Within LDA, Ba3P in P63/mcm (at 2 gigapascals) is found to have a lowest zone-center optical phonon frequency (negative if imaginary) of -57.88 cm⁻¹.

Within LDA, stannite Cu2ZnGeTe4 ((001) biaxial strain, ε = +2.4%) is found to have an energy relative to the unstrained structure of 6.189 meV per atom and a half-trace of the in-plane stress tensor (compression negative) of 1.603 GPa.

Within PBE, NaNdO2 in I41/amd (at the lattice parameters of NaGdO2) is found to have a net spin moment of 0.8 μB/atom.

Within revPBE, trilayer nickelate La-438 (remark: doubtful) is found to have a mean density of states in a window of roughly ±0.4 eV centred on E_F of 0.293 states/eV per atom.

NbMn2Al in Fm-3m ((001) biaxial strain, ε = +1%) was studied in PBE, where its mean atomic volume equals 14 Å³ per atom.

Within PBEsol, Ga4P2AsSb in R3m (on the lattice of In4P2AsSb) is found to have an average nearest-neighbor distance ⟨d_NN⟩ of 2.572 Å and an average of the 4 shortest interatomic distances from the Ga site of 2.640 Å.

Within PBEsol+D3, trigonal Te in P3121 (remark: doubtful) is found to have an elastic modulus C44 of 49.24 GPa, a Poisson's ratio ν_H in the Hill approximation of 0.230, a longitudinal sound speed in the polycrystalline material of 3.338 km/s, a polycrystalline transverse sound velocity of 1.976 km/s and a θ_D from elastic constants of 205.3 K. In experiments on Te (P3121), the C44 is 30.94 GPa (trigonal, single crystal, 298 K), the Poisson's ratio is 0.33 (hexagonal), the longitudinal speed of sound is 2610 m/s, the transverse speed of sound is 1.41 km/s (polycrystal, 98% dense, ultrasonic pulse-echo) and the Debye temperature is 153 K (low-temperature value).

Within r2SCAN+SOC, gallia in R3m is found to have a mean atomic volume of 10 Å³ per atom. When Ga2O3 (C2/m) is measured, the volume is 10.44 Å³/atom (273 K, diffraction).

Within GFN1-xTB (tight binding), SnGeSi14 in P-4m2 is found to have a K_0 of 82 GPa.

Within LDA (VWN), CdSnS2 in P4mm (remark: doubtful) is found to have a mean density of states in a window of roughly ±0.2 eV centred on E_F of 0.148 states/eV per atom.

Within PBE, BaLaMn2O6 in P4/mmm (NSP calculation) is found to have a mean atomic volume of 12 Å³ per atom.

BaCaZr2O6 in I-42m was studied in r²SCAN (remark: doubtful), where its hole effective mass (harmonic mean over directions) equals 1.375 mₑ.

Hf2Ti5IrSi8 in Pm ((010) biaxial strain, ε = +2.4%) was studied in PBE, where its mean density of states in a window of roughly ±0.4 eV centred on E_F equals 0.508 states/eV per atom.

SrBiNO2 in I4/mcm (at 7.5 gigapascals) was studied in PET-OMAD-S (machine-learned potential), where its mean atomic volume equals 14 Å³ per atom.

sodium manganese(III) oxide in P-1 was studied in r2SCANh, where its maximum local spin moment equals 3.700 Bohr magnetons. In experiments on it, the ordered moment is 2.92 μB (for Mn, neutron powder diffraction).

Within r2SCAN+D3(BJ), cupric sulfide in Pmmn is found to have a mean density of states in a window of roughly ±0.2 eV centred on E_F of 0.568 states/eV per atom and a mean Fermi speed of 4.296 10⁵ m/s.

Within LDA, KBe2BO3F2 in R32 (started as R32) is found to have a calculated electronic band gap of 6.0 eV. Experimentally, it has an optical gap of 8.43 eV (UV absorption edge).

B1 strontium monosulfide was studied in PBE, where its K_0 equals 48 GPa. In experiments on it, the bulk modulus is 58 GPa.

Within PBE+U, Na4TlMnO4 in Pmn21 is found to have a mean atomic volume of 15 Å³ per atom.

CsCl-type caesium auride (+1.2% [001] uniaxial strain) was studied in SevenNet-l3i5+D3(BJ) (machine-learned potential), where its mean atomic volume equals 39 Å³ per atom. In experiments on unstrained CsAu (Pm-3m), the volume is 38.60 Å³/atom (293 K, diffraction).

CdF2 in P42/mnm (-2.4% biaxial strain in the (001) plane) was studied in PBEsol, where its strain along the (001) plane normal equals 2.472 %.

thallium monotelluride in I4/mcm ((100) biaxial strain, ε = -1%) was studied in r²SCAN (remark: doubtful), where its mean density of states in a window of roughly ±0.4 eV centred on E_F equals 0.209 states/eV per atom.

Ga6SbPTe4 in C2/m was studied in PET-MAD-S 1.6 (machine-learned potential), where its K_0 equals 55 GPa.

Cd3ZnSe4 in P3m1 was studied in HSE06, where its calculated electronic band gap equals 1.7 eV.

GeSi3 in P3m1 (-2% biaxial strain in the (10-10) plane) was studied in GFN1-xTB (tight binding) (remark: without LO-TO splitting), where its highest optical phonon frequency at Γ equals 465 cm⁻¹. In experiments on Si0.75Ge0.25 (diamond-type random alloy, Fd-3m), the highest zone-centre phonon is 502 cm⁻¹ (film, 300 K, Raman scattering).

Within LDA, paraelectric antimony sulphoiodide is found to have a mean atomic volume of 28 Å³ per atom. Experimentally, it has a volume of 29.73 Å³/atom (diffraction).

Within WC, NbVC in P3m1 (+4.5% biaxial strain in the (11-20) plane) is found to have a mean density of states in a window of roughly ±0.2 eV centred on E_F of 0.542 states/eV per atom.

Within LDA, SnF2Br2 in Cmmm ((010) biaxial strain, ε = -1.2%) (remark: doubtful) is found to have a hole effective mass (harmonic mean over directions) of 1.665 mₑ.

Within LDA, Ta3Ga2 in P4/mbm is found to have a calculated electronic band gap of 0.0 eV.

Within PBE, In2AlN3 in Imm2 is found to have a calculated electronic band gap of 0.5 eV.

Within PBEsol, WTi3O8 in Cmmm is found to have a net spin moment of 0.0 μB/atom.

Within PET-MAD-S 1.6 (machine-learned potential), OsRuAl4 in C2/m (strained +2.4% in shear between [010] and [100]) is found to have an energy relative to the unstrained structure of 3.871 meV per atom and a shear component of the stress tensor of 3.819 GPa.